1. monoclinic InAl2P2As (Cm): DFT-r2SCAN ρ_calc 3.703 g/cm^3, average nearest-neighbour interatomic distance 2.408 angstrom, lattice parameter along the a axis 13.28 angstrom, lattice parameter b 4.013 angstrom, c 5.684 angstrom, β angle of the conventional unit cell 115.2 deg
2. tetragonal Ag2ZnSiTe4 (I-42m): MACE-MPA-0 (machine-learned potential) lowest ω_opt(Γ) (< 0 if imaginary) 37.57 cm^-1
3. Zr6Sn2O (Fm-3m), on the lattice of Ti6Sn2O: SG4 electronic density of states near the Fermi level (within about 0.2 eV) 0.994 states/eV per atom
4. monoclinic PbCd4Te2Se3 (Cm): DFT-PBEsol calculated band gap 1.26 eV
5. monoclinic Hg3ZnS3Te (Pm): DFT (LDA) (remark: doubtful: it includes the strain energy of another functional's geometry) enthalpy of formation -0.34 eV/atom
6. rhombohedral Al3B2NP4 (R3m), same cell size and shape as Ga3B2NP4: HISS calculated lowest direct band-gap energy E_dir 1.397 eV
7. Sb2Al3P5 (I-4m2), at 3 GPa: DFT-r2SCAN lowest ω_opt(Γ) (< 0 if imaginary) -51.96 cm^-1
8. orthorhombic Au2HgTe2 (Pmmn): DFT-r2SCAN (remark: without LO-TO splitting) highest phonon wavenumber at q = 0 (without LO–TO splitting) 144 cm^-1
9. trigonal CoCu2In2 (P3m1), external pressure of 4 GPa: PBEsol+SOC (remark: doubtful) net magnetization 0.04 μB per atom
10. MgCd4Te5 (I-4): DFT-r2SCAN electron effective mass m* 0.12 m_0
11. orthorhombic SrGa2S2Se2 (Cccm): DFT-PBEsol shear sound speed (polycrystalline) 2.266 km/s, Debye temperature Θ_D from the average sound velocity 257.4 K
12. tetragonal Nb4TaMo3 (P4/mmm): DFT-PBEsol electronic density of states near the Fermi level (within about 0.2 eV) 0.812 states/eV per atom, isotropic shear modulus μ (Hill approximation) 77.37 GPa, E_VRH 208.0 GPa, elastic stiffness constant C11 375.1 GPa, elastic stiffness constant C12 143.3 GPa, elastic stiffness constant C13 148.6 GPa
13. tetragonal ordered Cs2Se0.5Te0.5 (P4/mmm): DFT (LDA) cell volume per atom 48.8 Å³ per atom
14. trigonal RbLiZnF6 (P312), uniaxial strain ∥ [0001]: +1.5%, transverse dimensions constant: DFT-HSE06 lowest ω_opt(Γ) (< 0 if imaginary) -439.7 cm^-1
15. tetragonal Sr2Mn3As2O2 (I-4m2): HISS maximum local spin moment 4.471 μ_B; vs measured: Sr2Mn3As2O2 (I4/mmm): ordered moment 3.4 μB (for Mn in the Mn₂As₂ layers, at 4 K, by neutron diffraction)
16. orthorhombic VIrO4 (Cmmm), same cell size and shape as RuIrO4: AM05 net magnetization 0.12 μB per atom
17. chalcopyrite ZnGeP2 (I-42d), -1% biaxial strain in the (110) plane: DFT-r2SCAN total (electronic + ionic) dielectric constant 12.0; vs measured: unstrained ZnGeP2 (chalcopyrite, I-42d): static permittivity 11.48
18. trigonal WZrS2Se2 (P3m1): rVV10 elastic stiffness constant C33 52.75 GPa, elastic stiffness constant C44 7.28 GPa, Poisson's ratio (Hill) 0.310
19. monoclinic CaIn2Ge2 (C2/m): BEEF-vdW electronic density of states near the Fermi level (within about 0.4 eV) 0.190 states/eV per atom
20. TiO2(B) (C2/m), +1.5% shear deformation between [001] and [010]: DFT-r2SCAN average nearest-neighbour interatomic distance 1.850 angstrom, min. Ti–1NN distance 1.764 angstrom, longest Ti bond length in the first coordination shell 2.132 angstrom
21. monoclinic In2Ga2Se2STe (Cm): DFT-r2SCAN (remark: doubtful: it includes the strain energy of another functional's geometry) enthalpy of formation -0.61 eV/atom
22. monoclinic SrN3Br (P21/m): DFT-PBEsol electron effective mass m* 1.08 m_0
23. CaCu2Sn2 (C2/m), -1.5% uniaxial strain along [001]: BLYP cell volume per atom 23.1 Å³ per atom
24. tetragonal BaFe2PAs (I4mm), uniaxial strain ∥ [100]: +1.5%, transverse dimensions constant: DFT-HSE06 electronic density of states near the Fermi level (within about 0.2 eV) 0.291 states/eV per atom